Simulation summary

monoclinic Sr2MnZnO2Se2 (space group Cm, #8) | r²SCAN+rVV10 (remark: doubtful: it includes the strain energy of another functional's geometry) | formation enthalpy -2.1 eV atom⁻¹
tetragonal Rb2AsCl5 (space group I4mm, #107) | DFT (PBEsol) | formation enthalpy -1.4 eV atom⁻¹
ZnHg3Se4 (space group R3m) | r2SCAN meta-GGA | formation enthalpy -0.4 eV atom⁻¹
tetragonal BeMgSn2As4 (beryllium magnesium tin arsenide) (space group I-42m, #121) | HSE06 hybrid DFT | formation enthalpy -0.3 eV atom⁻¹
orthorhombic Cd5Se3Te2 (space group Imm2, #44) | HSE06 hybrid DFT | formation enthalpy -0.7 eV atom⁻¹
cubic LiScNiSi (lithium scandium nickel silicide) (space group F-43m, #216) | DFT (PBEsol) | formation enthalpy -0.7 eV atom⁻¹
rhombohedral CdZn4SeTe4 (space group R3m, #160) | r2SCAN meta-GGA | formation enthalpy -0.6 eV atom⁻¹
monoclinic Cs3LaSc2S6 (cesium lanthanum scandium sulfide) (space group Cm, #8) | r2SCAN meta-GGA | formation enthalpy -2.0 eV atom⁻¹
orthorhombic Cu2CdPbS2Se2 (space group Fmm2, #42) | SCAN (remark: doubtful: it includes the strain energy of another functional's geometry) | formation enthalpy -0.4 eV atom⁻¹
SrCaO2 (space group I41/amd) | r2SCAN meta-GGA | formation enthalpy -3.1 eV atom⁻¹
β-Nb2N | DFT (PBEsol) | formation enthalpy -1.1 eV atom⁻¹ [experiment: formation enthalpy -255.6 kJ/mol (298.15 K, combustion bomb calorimetry)]
trigonal NaGeP (space group P3m1, #156) | r²SCAN-L | formation enthalpy -0.4 eV atom⁻¹
trigonal Hf2Ti3ZrN6 (hafnium titanium zirconium nitride) (space group P-3m1, #164) | r²SCAN+rVV10 | formation enthalpy -2.0 eV atom⁻¹
rhombohedral YCa2SbO6 (space group R3, #146) | r²SCAN+D3(BJ) | formation enthalpy -3.0 eV atom⁻¹
orthorhombic InB3P2As2 (space group Amm2, #38) | r2SCAN meta-GGA | formation enthalpy 0.1 eV atom⁻¹
tetragonal Mo3Cr5 intermetallic (space group P4/mmm, #123) | DFT (PBEsol) | formation enthalpy 0.1 eV atom⁻¹